Calculated properties

GGA-PBE predicts that gamma-VH2 [Fm-3m] (-1% biaxial strain in the (001) plane) has a V/N of 6 Å^3/atom. In experiments on unstrained VH2 (Fm-3m), the volume is 6.49 Å³/atom (diffraction).
GGA-PBEsol gives hcp Re (pressurized to 5 GPa) a V/N of 14 Å^3/atom. In experiments on Re (P63/mmc) at ambient pressure, the volume is 14.71 Å³/atom (diffraction).
r²SCAN predicts that ordered Ga$_{0.5}$Al$_{0.5}$N [P3m1] ((11$\bar{2}$0) biaxial strain, ε = +2%) has a V/N of 11 Å^3/atom.
PET-OMat-S (machine-learned potential) predicts that NaNCO [R3m] (at 2 GPa) has a V/N of 14 Å^3/atom. When NaNCO (R3m) at ambient pressure is measured, the volume is 13.93 Å³/atom (diffraction).
DFT-LDA gives Al$_2$S$_3$ [R$\bar{3}$c] a V/N of 17 Å^3/atom.
GGA-PBEsol gives K [Im-3m] (remark: doubtful) a V/N of 71 Å^3/atom. In experiments on it, the volume is 72.23 Å³/atom (78 K, diffraction).
MS2 predicts that rock-salt LaSb [Fm-3m] has a V/N of 34 Å^3/atom. Measurements on LaSb (Fm-3m) find a volume of 34.17 Å³/atom (diffraction).
PET-OMAD-S (machine-learned potential) gives N$_2$Ti$_2$WZr [Amm2] a V/N of 13 Å^3/atom.
optB88-vdW predicts that Os$_2$RuTi$_3$ [P$\bar{3}$m1] has a V/N of 15 Å^3/atom.
r²SCAN predicts that CdIn2 [Fm-3m] has a V/N of 27 Å^3/atom.
MACE-MPA-0 (machine-learned potential) predicts that NbRe [Cmme] has a V/N of 16 Å^3/atom.
GGA-PBEsol gives AsBaLi [P$\bar{6}$m2] (pressurized to 0.5 GPa) a V/N of 26 Å^3/atom.
revPBE+D3(BJ) predicts that tetragonal rutile O$_2$Sn ((001) biaxial strain, ε = +1.5%) has a V/N of 13 Å^3/atom. Measurements on unstrained O2Sn (P42/mnm) find a volume of 11.97 Å³/atom (diffraction).
GGA-PBE gives Ag$_2$AuIn [P$\bar{3}$m1] a V/N of 19 Å^3/atom.
GGA-PBE predicts that cubic AsB (pressurized to 3 GPa) has a V/N of 14 Å^3/atom. Experiment gives AsB (F-43m) at ambient pressure a volume of 13.63 Å³/atom (diffraction).
GGA-PBEsol gives ClK a V/N of 30 Å^3/atom. As measured, ClK (Fm-3m) has a volume of 31.08 Å³/atom (298 K, diffraction).
PET-OMAD-S (machine-learned potential) predicts that AgLaSb$_2$ [P4/nmm] has a V/N of 25 Å^3/atom.
PET-MAD-S 1.6 (machine-learned potential) gives CrB-type CaSi (pressurized to 4 GPa) a V/N of 22 Å^3/atom. Experiment gives CaSi (Cmcm) at ambient pressure a volume of 24.22 Å³/atom (diffraction).
PET-MAD-S 1.6 (machine-learned potential) predicts that CN$_2$TaW$_2$ [P$\bar{6}$m2] has a V/N of 10 Å^3/atom.
PET-MAD-S 1.6 (machine-learned potential) predicts that BCLi [P6$_3$/mmc] (pressurized to 12 GPa) has a V/N of 7 Å^3/atom.
r²SCAN gives Al$_3$Pt$_2$ [P$\bar{3}$m1] (pressurized to 20 GPa) a V/N of 14 Å^3/atom.
GGA-PBEsol gives δ-AlHO$_2$ [Pmn2$_1$] ((001) biaxial strain, ε = +1.5%) a V/N of 7 Å^3/atom. Experiment gives unstrained AlHO2 (Pmn21) a volume of 7.05 Å³/atom (diffraction).
GGA-PBEsol predicts that 2H-SZn (pressurized to 4 GPa) has a V/N of 18 Å^3/atom. In experiments on SZn (P63mc) at ambient pressure, the volume is 19.81 Å³/atom (diffraction).
rigid-ion Morse (force field) predicts that MgZn2O3 [P3m1] (+1.5% uniaxial strain along [0001]) has a V/N of 12 Å^3/atom.
EAM (force field) predicts that AgCuTi$_2$ [P3m1] has a V/N of 17 Å^3/atom.
GGA-PBE gives CN$_2$Nb$_2$Ti [P$\bar{6}$m2] a V/N of 11 Å^3/atom.
r²SCAN predicts that B$_2$VZr [P4/mmm] has a V/N of 12 Å^3/atom.
PET-OMAD-S (machine-learned potential) predicts that VZn$_3$ [Pm$\bar{3}$m] has a V/N of 13 Å^3/atom. When it is measured, the volume is 14.24 Å³/atom (diffraction).
r²SCAN gives bcc Rb a V/N of 95 Å^3/atom. Experimentally, it has a volume of 87.10 Å³/atom (5 K, diffraction).
DFT-LDA predicts that NbO [Pm$\bar{3}$m] has a V/N of 12 Å^3/atom. In the lab, it shows a volume of 12.44 Å³/atom (diffraction).
GGA-PBEsol predicts that Ga4AsP3 [P-43m] has a V/N of 21 Å^3/atom.
SevenNet-0 (machine-learned potential) gives BiLa$_2$ [I4/mmm] a V/N of 34 Å^3/atom.